| Formula | Space group | System | Method | Result | experiment |
|---|---|---|---|---|---|
| Ta2NbCo9 | P4/mmm | +0.75% uniaxial strain along [110] | DFT-PBE | lattice parameter a 3.651 angstrom; cell parameter along the c axis 10.88 angstrom; ρ 11.28 g/cc; average nearest-neighbor distance ⟨d$_{NN}$⟩ 2.570 angstrom; shortest center-to-vertex distance in the Nb coordination polyhedron 2.569 angstrom; longest Nb–neighbour distance in the first coordination sphere 2.592 angstrom | - |
| CsCl-type LaZn | Pm-3m | -3% biaxial strain in the (111) plane | DFT-PBE | lattice parameter a 3.710 angstrom; ρ 6.655 g/cc; average nearest-neighbor distance ⟨d$_{NN}$⟩ 3.178 angstrom; shortest center-to-vertex distance in the Zn coordination polyhedron 3.178 angstrom; longest Zn–neighbour distance in the first coordination sphere 3.316 angstrom; ε$_{zz}$ (z normal to the (111) plane) 1.777 % | unstrained LaZn (cubic, Pm-3m): a = 3.758 Å |
| TlGaSeTe | #187 | -2.25% uniaxial strain along [1-100] | PBE+D3(BJ) | lattice parameter a 4.034 angstrom; cell parameter along the c axis 16.60 angstrom; ρ 6.726 g/cc; average nearest-neighbor distance ⟨d$_{NN}$⟩ 2.681 angstrom; shortest center-to-vertex distance in the Se coordination polyhedron 2.548 angstrom; longest Se–neighbour distance in the first coordination sphere 2.574 angstrom | - |
| Fe$_2$Pt$_3$Co$_3$ | #99 | +0.8% biaxial strain in the (001) plane | DFT-PBEsol | lattice parameter a 3.766 angstrom; cell parameter along the c axis 7.111 angstrom; ρ 14.39 g/cc; average nearest-neighbor distance ⟨d$_{NN}$⟩ 2.512 angstrom; shortest center-to-vertex distance in the Pt coordination polyhedron 2.546 angstrom; longest Pt–neighbour distance in the first coordination sphere 2.784 angstrom | - |
| Pt$_3$Ni$_4$ | #12 | spins ferromagnetic | DFT-PBE | lattice parameter a 11.41 angstrom; lattice parameter b 2.695 angstrom; cell parameter along the c axis 6.411 angstrom; ρ 14.76 g/cc; average nearest-neighbor distance ⟨d$_{NN}$⟩ 2.534 angstrom; β (conventional cell) 110.6 deg | - |
| ordered In$_{0.25}$Al$_{0.75}$N | #8 | +1.5% uniaxial strain along [010] | DFT (r2SCAN) | lattice parameter a 11.73 angstrom; lattice parameter b 3.250 angstrom; cell parameter along the c axis 5.548 angstrom; ρ 4.469 g/cc; average nearest-neighbor distance ⟨d$_{NN}$⟩ 1.921 angstrom; shortest center-to-vertex distance in the N coordination polyhedron 1.855 angstrom | - |
| ordered W$_{0.5}$Mo$_{0.5}$S$_{1.5}$Se$_{0.5}$ | #156 | +0.8% biaxial strain in the (0001) plane | PBE+D3(BJ) | lattice parameter a 3.208 angstrom; cell parameter along the c axis 12.22 angstrom; ρ 6.938 g/cc; average nearest-neighbor distance ⟨d$_{NN}$⟩ 2.431 angstrom; shortest center-to-vertex distance in the Se coordination polyhedron 2.531 angstrom; longest Se–neighbour distance in the first coordination sphere 2.531 angstrom | - |
| KScNiF$_6$ | #74 | - | PBE+U | lattice parameter a 7.366 angstrom; lattice parameter b 7.677 angstrom; cell parameter along the c axis 10.66 angstrom | - |
| Cu$_2$ZnSnS$_4$ (CZTS) | #121 | +2.25% biaxial strain in the (110) plane | DFT-PBEsol | lattice parameter a 5.389 angstrom; cell parameter along the c axis 11.01 angstrom; ρ 4.569 g/cc; average nearest-neighbor distance ⟨d$_{NN}$⟩ 2.321 angstrom; shortest center-to-vertex distance in the Zn coordination polyhedron 2.348 angstrom; longest Zn–neighbour distance in the first coordination sphere 2.369 angstrom | unstrained Cu2ZnSnS4 (I-42m): a = 5.433, c = 10.837 Å (powder X-ray diffraction); unstrained Cu2ZnSnS4 (kesterite, I-42m): density 4.567 g/cm³ (powder, X-ray density, X-ray diffraction) |
| ordered Ba$_{0.5}$Sr$_{0.5}$HfO$_3$ | #123 | +1.6% biaxial strain in the (110) plane | DFT-PBEsol | lattice parameter a 5.847 angstrom; cell parameter along the c axis 4.190 angstrom; ρ 7.863 g/cc; average nearest-neighbor distance ⟨d$_{NN}$⟩ 2.219 angstrom; shortest center-to-vertex distance in the O coordination polyhedron 2.048 angstrom; longest O–neighbour distance in the first coordination sphere 2.109 angstrom | - |
| AgAuCoO$_2$ | #15 | - | PBE+U | lattice parameter a 8.264 angstrom; lattice parameter b 9.682 angstrom; cell parameter along the c axis 5.816 angstrom; β (conventional cell) 132.3 deg | - |
| ordered Sn$_{0.2}$Si$_{0.8}$C | #82 | - | DFT-PBEsol | lattice parameter a 7.089 angstrom; cell parameter along the c axis 4.499 angstrom; ρ 4.276 g/cc; average nearest-neighbor distance ⟨d$_{NN}$⟩ 1.916 angstrom | - |
| Ga$_5$AlP$_6$ | #156 | - | DFT-PBE | lattice parameter a 3.894 angstrom; cell parameter along the c axis 19.07 angstrom; ρ 3.723 g/cc; average nearest-neighbor distance ⟨d$_{NN}$⟩ 2.383 angstrom | - |
| MnFeBr$_6$ | #146 | +2.4% biaxial strain in the (0001) plane | rev-vdW-DF2 | lattice parameter a 6.531 angstrom; cell parameter along the c axis 17.78 angstrom; ρ 4.477 g/cc; average nearest-neighbor distance ⟨d$_{NN}$⟩ 2.514 angstrom; shortest center-to-vertex distance in the Br coordination polyhedron 2.506 angstrom; longest Br–neighbour distance in the first coordination sphere 2.571 angstrom | - |
| Mg$_5$Zn$_2$O$_7$ | #12 | +1.5% biaxial strain in the (100) plane | DFT-PBE | lattice parameter a 13.06 angstrom; lattice parameter b 3.069 angstrom; cell parameter along the c axis 7.515 angstrom; ρ 4.334 g/cc; average nearest-neighbor distance ⟨d$_{NN}$⟩ 2.120 angstrom; shortest center-to-vertex distance in the O coordination polyhedron 2.102 angstrom | - |
| BaZrTe$_6$ | #38 | +3% biaxial strain in the (001) plane | PBE+D3(BJ) | lattice parameter a 4.441 angstrom; lattice parameter b 4.455 angstrom; cell parameter along the c axis 25.66 angstrom; ρ 6.503 g/cc; average nearest-neighbor distance ⟨d$_{NN}$⟩ 3.131 angstrom; shortest center-to-vertex distance in the Zr coordination polyhedron 2.923 angstrom | - |